Calculated properties

- CaLaNi [Cmcm, No. 63]: SevenNet-l3i5 (machine-learned potential) mean atomic volume 29.1 A^3/atom
- CuBOSe [Cc, No. 9], at p = 6 GPa: PET-MAD-S 1.6 (machine-learned potential) mean atomic volume 12.1 A^3/atom
- HfNb [Cmmm, No. 65]: MS-B86bl mean atomic volume 19.5 A^3/atom
- MgCd2Te3 [P3m1, No. 156]: DFT-LDA mean atomic volume 32.4 A^3/atom
- monoclinic aluminum niobate, -1% isotropic strain within the (001) plane: DFT-LDA mean atomic volume 11.4 A^3/atom
- TiRh7 [Fm-3m, No. 225]: MS-B86bl mean atomic volume 13.8 A^3/atom
- A15 Nb3Au: r²SCAN mean atomic volume 17.8 A^3/atom; vs expt.: volume 17.56 Å³/atom (diffraction)
- Ti4GaN2S [P-6m2, No. 187]: AM05 mean atomic volume 12.2 A^3/atom
- ordered Ga0.75Al0.25N [I-42m, No. 121], -1.2% isotropic strain within the (001) plane: GGA-PBEsol mean atomic volume 11.0 A^3/atom
- ZnLaAg2 [R-3m, No. 166]: DFT-LDA mean atomic volume 21.0 A^3/atom
- La2Sc2Si2N [I4/mmm, No. 139]: GGA-PBEsol mean atomic volume 21.2 A^3/atom
- Hg3SSe2 [Imm2, No. 44]: PET-MAD-S 1.6+D3(BJ) (machine-learned potential) mean atomic volume 28.0 A^3/atom
- Cu2AlGaTe4 [I-4, No. 82]: r2SCAN-L mean atomic volume 27.5 A^3/atom
- B2AsBi [P-4m2, No. 115]: GGA-PBEsol mean atomic volume 16.7 A^3/atom
- HfCoP [P-6m2, No. 187]: r²SCAN mean atomic volume 14.1 A^3/atom
- Zn2HfSnO6 [R3, No. 146]: r2SCAN+D3(BJ)-ATM mean atomic volume 11.4 A^3/atom
- BaPdHgGa [R3m]: PET-MAD-S 1.6 (machine-learned potential) mean atomic volume 25.8 A^3/atom
- AgLu2AsSe2 [I-4m2, No. 119]: MS0 mean atomic volume 29.8 A^3/atom
- aluminum telluride (Al2Te3) [I41md, No. 109]: PET-OMat-S (machine-learned potential) mean atomic volume 36.9 A^3/atom
- LaPdSi [P-6m2, No. 187], uniaxial strain ε = +1.2% along [1-100]: PET-MAD-S 1.6 (machine-learned potential) mean atomic volume 22.3 A^3/atom
- Li2ScTlS2Se2 [P1, No. 1]: GGA-PBEsol mean atomic volume 24.4 A^3/atom
- KLi2As [R3m, No. 160]: B3LYP mean atomic volume 26.0 A^3/atom
- Tl2Ag2SeTe [P-6m2, No. 187]: HISS mean atomic volume 28.7 A^3/atom
- SnSe2 [P63/mmc]: r2SCAN+D3(BJ) mean atomic volume 24.9 A^3/atom; vs expt.: SnSe2 (P-3m1): volume 25.74 Å³/atom (diffraction)